First-principles data

As measured, Fe2AlB2 (Cmmm) has a = 2.925, b = 11.033, c = 2.868 Å (neutron powder diffraction, on the paper's own axes). According to r2SCAN meta-GGA, Fe2AlB2 MAB phase (+1.2% uniaxial strain along [100]) has a length of lattice vector a of 2.927 Å, a unit-cell parameter b of 10.90 Å, a c of 2.857 Å, a theoretical density of 5.838 g/cm^3, a nearest-neighbor distance averaged over all atoms of 2.007 Å and a shortest B–neighbor distance in the first coordination shell of 1.750 Å. According to HSE06 hybrid DFT, tetragonal Cs2SeCl2Br4 (I4/mmm) has a theoretical density of 3.792 g/cm^3, a nearest-neighbor distance averaged over all atoms of 2.796 Å, a length of lattice vector a of 7.649 Å, a c of 11.01 Å and an average Cs-site bond length (12 nearest neighbors) of 3.854 Å. When C10H6Cl2N2S2 (P-1) at ambient pressure is measured, the volume is 12.72 Å³/atom (153 K, diffraction). At the PET-MAD-S 1.6+D3(BJ) (machine-learned potential) level, triclinic C10H6Cl2N2S2 (P-1) (at 4 GPa) shows an atomic volume of 10.4 Å³ per atom. Measurements on CdO (Fm-3m) find a volume of 12.95 Å³/atom (diffraction). According to r2SCAN+D4, CdO (Fm-3m) has an atomic volume of 13.1 Å³ per atom. According to HISS, monoclinic Co3Ni3Cu (Cm) (on the lattice of Co3Pt3Cu) has a magnetic moment per atom of 1.35 μ_B/atom. At the MACE-MPA-0 (machine-learned potential) level, anatase TiO2 (I41/amd) (-1.5% uniaxial strain along [100], other dimensions held) shows a strain energy of 2.448 meV atom⁻¹ and an axial stress under uniaxial loading (tensile positive) of -4.492 GPa. According to PET-MAD-S 1.6 (machine-learned potential), tetragonal Nb8Ru (I4/mmm) (-1% uniaxial strain along [100]) has an atomic volume of 17.5 Å³ per atom. According to SCAN+rVV10, LaFI2 (R3m) has an atomic volume of 31.3 Å³ per atom. In experiments on YVO4 (I41/amd) at ambient pressure, the refractive index is 1.97 (at 800 nm). At the HSE06+BSE level, scheelite-type YVO4 (at 3 GPa) shows a lowest direct exciton binding energy of 1.006 eV, an energy of the lowest optically active exciton of 3.846 eV and a RI at 589 nm (incl. excitons) of 2.264. According to LAK, hexagonal NiAuAg3In (P-6m2) (on the lattice of NiAuCu3In) has an average DOS within approximately ±0.2 eV of the Fermi level of 0.292 states/eV per atom. According to vdW-DF3-opt1, Bi2Se (P-3m1) (+0.75% shear strain between [11-20] and [1-100]) has a strain energy of 0.154 meV atom⁻¹ and a shear stress τ of 0.212 GPa. At the BEEF-vdW level, monoclinic Pb6CdSnSe8 (P2/m) (-1% uniaxial strain along [100]) shows a strain energy of 0.487 meV atom⁻¹ and an axial stress under uniaxial loading (tensile positive) of -0.495 GPa.